DFT results

Experimentally, AgAlO2 (Pna21) has an optical gap of 2.95 eV (at an unstated temperature, on a powder).
Q: What does HSE06 give for In substituting for Ag in AgAlO2 (P63/mmc) (12.5% In)?
A: The calculated widest gap near the Fermi level is 0.525 eV and the calculated gap between filled and empty levels is 0.503 eV.

Q: What does GW (G0W0@r2SCAN) give for a neutral fluorine-site vacancy (V_F) in rorisite (CaFCl) (under +1.2% of biaxial strain in the (001) plane, 24-atom cell)?
A: The calculated widest gap near the Fermi level is 4.768 eV and the calculated gap between filled and empty levels is 2.755 eV.

Task: estimate the PET-MAD-S 1.6 (machine-learned potential) result for a neutral Ga-on-Sc antisite in ScGaAlN3 (Cmc21) (24-atom cell, from the pure elements).
Answer: formation energy 2.80 eV

Q: What does HSEsol give for Mn4FeGe3 (P-31m)?
A: The density of states within about 0.4 eV of the Fermi level is 0.292 states/eV per atom, the spin polarisation near the Fermi level is -21.02 % and the largest spin moment on one atom is 3.782 μB.

Q: What does r2SCAN+rVV10 give for Fe substituting for Ni (site 2 of 3) in Sr2Ni4Ga3Sn (C222) (1 in 12)?
A: The density of states within about 0.4 eV of the Fermi level is 0.583 states/eV per atom, the spin polarisation near the Fermi level is -5.64 % and the largest spin moment on one atom is 2.621 μB.

Q: What does r2SCANh give for Al6P5As (C222)?
A: The calculated widest gap near the Fermi level is 2.280 eV and the calculated gap between filled and empty levels is 2.280 eV.

Task: estimate the r²SCAN result for a (10-10) film of Ti3Ni3GeSi2 (about 10 Å thick (on the ordered crystal's own axes), with V for the outermost Si).
Answer: work function 3.53 eV

Q: What does PET-OMat-S (machine-learned potential) give for molybdenum on the bismuth site (Mo_Bi) (next to 4 Se and 2 Te) in Bi3TeSe3 (P2_1/m) (1 in 12)?
A: The substitution energy is 1.72 eV.

Q: What does HSEsol give for the (10-10) surface of SrSn2Se3 (P-3m1) (11.1 Å film)?
A: The calculated band gap is 0.97 eV.

Task: estimate the PBEsol result for the (1 0 0) surface of LiZnPO4 (I-4) (4.7 Å film).
Answer: ionization potential 7.63 eV

Q: What does WC give for a (10-10)-oriented film of Ti2NiAl3 (about 9 Å thick (on the ordered crystal's own axes), with Cu for the outermost Al)?
A: The net magnetic moment is 0.20 μB per atom.

Task: estimate the PBEsol+DMFT result for the (0 1 0) surface of TiAl5 (C2/m) (12.8 Å film).
Answer: largest lasting moment of a d shell in the paramagnet 0.260 μB, largest instantaneous moment of a d shell 1.685 μB and mass enhancement of the quasiparticles 1.145